According to r²SCAN, ordered In0.25Al0.75As0.25Sb0.75 (space group R3m) (remark: without LO-TO splitting) has a highest Γ-point phonon frequency of 336 cm⁻¹. At the TM level, Ag1 Cu2 In1 Sn8 (space group I4/mmm) shows a near-Fermi-level density of states (DOS, window half-width ≈ 0.4 eV) of 0.433 states/eV per atom. According to v2-sregTM, Au1 Ca2 Cu1 P2 (space group P-6m2) (+1% biaxial (10-10) strain at constant perpendicular cell length) has a near-Fermi-level density of states (DOS, window half-width ≈ 0.2 eV) of 0.205 states/eV per atom. According to r²SCAN, Ga3AlAs2Sb2 (space group P3m1) (-2% biaxial strain in the (11-20) plane) (remark: without LO-TO splitting) has a highest Γ-point phonon frequency of 368 cm⁻¹. At the r2SCAN+rVV10 level, Mo1 S2 Se2 V1 (space group P-6m2) shows a total magnetic moment per atom of 0.16 μB per atom. According to r²SCAN, Nb2 P1 Si1 (space group P4mm) has a room-temperature resistivity of 33.2 μΩ·cm. Experiment gives ZnSe (F-43m) a volume of 22.76 Å³/atom (diffraction). At the PET-OMAD-S (machine-learned potential) level, zinc blende ZnSe (space group F-43m) shows an atomic volume of 22.4 Å³ per atom. Experimentally, Sb2S3 (Pnma) has a formation enthalpy of -141.8 kJ/mol (298 K). According to optB88-vdW, orthorhombic antimony trisulfide has a formation energy per atom of -0.38 eV atom⁻¹. At the r²SCAN level, Au1 In1 O4 Ra2 (space group P4/mmm) (-0.75% isotropic strain within the (110) plane) shows an energy difference ΔE with respect to the unstrained lattice of 1.265 meV/atom and a ⟨σ∥⟩ (tension positive) of -1.449 GPa. At the LAK level, Nb4AsP3 (space group Pmm2) (-4.5% biaxial strain in the (001) plane, other dimensions held) shows a computed Eg of 0.00 eV. According to r2SCAN+rVV10, YNi2B2 (space group C2/c) has a formation energy per atom of -0.60 eV atom⁻¹. At the SevenNet-l3i5 (machine-learned potential) level, Ga1 Sc1 Ta1 (space group P4/nmm) shows a B0 of 74 GPa. At the HSE06 level, TaV2 Laves phase (space group Fd-3m) shows a near-Fermi-level density of states (DOS, window half-width ≈ 0.2 eV) of 1.274 states/eV per atom. According to MACE-MPA-0 (machine-learned potential), ScZr3Ge2 (space group P-4m2) has a B0 of 96 GPa. At the PET-OMat-S (machine-learned potential) level, beta-molybdenum monoboride (-0.5% isotropic strain within the (010) plane) shows an energy difference ΔE with respect to the unstrained lattice of 0.902 meV/atom and a ⟨σ∥⟩ (tension positive) of -2.694 GPa. According to PET-MAD-S 1.6 (machine-learned potential), Al1 Cl5 Cs2 (space group P4/mmm) has a formation energy per atom of -2.10 eV atom⁻¹. At the BEEF-vdW level, SrPtGe3 (space group I4mm) shows a near-Fermi-level density of states (DOS, window half-width ≈ 0.2 eV) of 0.354 states/eV per atom. According to PBEsol, AlGaTe5 (space group I-4) has an atomic volume of 30.3 Å³ per atom. At the HSE06 level, Cu1 Pd1 Sc2 (space group Fm-3m) shows a near-Fermi-level density of states (DOS, window half-width ≈ 0.2 eV) of 0.558 states/eV per atom and a mean Fermi velocity ⟨vF⟩ of 6.519 10⁵ m/s. At the HSE06 level, Al1 Ni1 Sc2 (space group P4/mmm) (constrained to the Sc2NiIn lattice) (remark: doubtful) shows a mean Fermi velocity ⟨vF⟩ of 5.440 10⁵ m/s. According to r²SCAN, ordered In0.4Ga0.6P0.4As0.6 (space group Imm2) (+2% isotropic strain within the (001) plane) has a lowest ω_opt(Γ) (< 0 if imaginary) of 52.61 cm⁻¹. Experiment gives unstrained ScNbO4 (monoclinic wolframite-type, P2/c) a band gap of 4.8 eV (powder, UV-vis diffuse reflectance). At the r2SCAN-L level, wolframite-type scandium niobate (+2% isotropic strain within the (001) plane) shows a computed Eg of 3.55 eV. According to r²SCAN, Al1 Ba1 Mg1 (space group I4/mmm) (+2% strain along the [110] axis, no transverse cell relaxation) has a mean nearest-neighbour distance of 3.159 Å, a distance from barium to the closest atom in its first coordination shell of 3.668 Å and a largest Ba–ligand distance in the first coordination shell of 4.305 Å. At the r²SCAN level, Nb2 Ti3 Zn1 (space group Cmmm) shows a mass density of 6.553 g/cm³, a mean nearest-neighbour distance of 2.726 Å, a lattice constant a of 4.567 Å, a b lattice parameter of 13.03 Å, a lattice parameter c of 3.362 Å and an average Nb-site bond length (14 nearest neighbors) of 2.979 Å. At the PBEsol level, In1 La1 Sc1 (space group P4/nmm) shows an elastic tensor component C33 of 68.25 GPa, an elastic tensor component C44 of 1.57 GPa, a direction-averaged Drude plasma frequency of 2.491 eV, a free-carrier plasma energy in the ab plane of 2.136 eV, a c-axis unscreened plasma energy of 3.082 eV and a directionally averaged resistivity–mean free path product of 14.23 10⁻¹⁶ Ω m². At the HSE06 level, ordered LiMg0.5Zn0.5H3 (space group R3) shows an electron effective mass of 0.40 m0. At the HSE06 level, N1 Sn1 V3 (space group Pm-3m) shows a near-Fermi-level density of states (DOS, window half-width ≈ 0.2 eV) of 0.611 states/eV per atom, a Hill-averaged shear modulus GH of 96.39 GPa, a Young's modulus E in the Hill approximation of 253.1 GPa, an elastic tensor component C11 of 392.3 GPa, an elastic tensor component C12 of 142.3 GPa and an elastic tensor component C44 of 80.95 GPa. According to BEEF-vdW, gallium oxide (space group R3m) (-1.5% isotropic strain within the (0001) plane) has an energy difference ΔE with respect to the unstrained lattice of 7.081 meV/atom and a ⟨σ∥⟩ (tension positive) of -6.871 GPa. According to PBEsol, ordered CdSe0.2Te0.8 (space group Imm2) has a shear sound speed (polycrystalline) of 1.571 km/s and a Debye temperature ΘD from the average sound velocity of 164.1 K. At the HSE06 level, Fe7 Pd1 (space group Im-3m) shows a formation energy per atom of -0.09 eV atom⁻¹. At the PBEsol level, Al1 Ta1 (space group P-6m2) shows a B0 of 164 GPa. At the r²SCAN level, PtTeSe (space group Pmn21) shows a mass density of 9.488 g/cm³, a mean nearest-neighbour distance of 2.619 Å, a lattice constant a of 4.022 Å, a b lattice parameter of 5.555 Å, a lattice parameter c of 6.293 Å and an average Pt-site bond length (6 nearest neighbors) of 2.640 Å.